According to r2SCAN+SOC, Ba2N2I (space group C2/c) (remark: doubtful: it includes the strain energy of another functional's geometry) has a ΔHf of -1.2 eV atom⁻¹. At the r2SCAN+D3(BJ) level, rhombohedral WS2 (uniaxially strained by +1.2% along [1-100]) (remark: without LO-TO splitting) shows a highest Γ-point phonon frequency of 436 cm⁻¹. In experiments on WS2 (P63/mmc), the highest zone-centre phonon is 438 cm⁻¹ (at 300 K, by infrared reflectance, on a pressed pellet). At the DFT-PBEsol level, Cs3BS3 (space group P63/m) shows an average high-frequency dielectric constant of 2.479, a directionally averaged long-wavelength refractive index of 1.575 and an optical anisotropy Δn (ne − no) of -0.005. According to PET-OMat-S (machine-learned potential), Ba2Sr2Pd (space group P4/mmm) has a frequency of the lowest Γ-point optical mode (negative values denote imaginary frequencies) of 31.30 cm⁻¹. At the v2-sregTM level, Y3Sc2Ga2N7 (space group I4/mmm) (at the lattice parameters of Y3Sc2In2N7) shows a computed electronic band gap of 0.4 eV. According to DFT-r2SCAN, CuAu3I4 (space group P-43m) has an electron effective mass m* of 0.06 m_e. According to HSE12s, ZrIrCoAl (space group F-43m) has a net magnetization of 0.2 μB/atom. According to DFT-PBEsol, ZnSiN2 (space group R-3m) has a direction-averaged hole mass mh (harmonic mean) of 0.666 m_e, a Hill shear modulus of 125.8 GPa, a Young's modulus E in the Hill approximation of 323.4 GPa, an elastic stiffness coefficient c11 of 545.4 GPa and an elastic stiffness coefficient c12 of 132.9 GPa. At the DFT-r2SCAN level, SrPtO3 (space group Cmcm) shows a static dielectric constant κ of 12. According to PET-MAD-S 1.6 (machine-learned potential), Cs2AlCl5 (space group P4/mmm) (remark: without LO-TO splitting) has a highest Γ-point phonon frequency of 377 cm⁻¹. At the MS-PBEl level, Na3H2At (space group I4/mmm) shows an atomic volume of 22 Å3/atom. At the DFT-r2SCAN level, RhBiSe (space group P213) shows an atomic volume of 21 Å3/atom.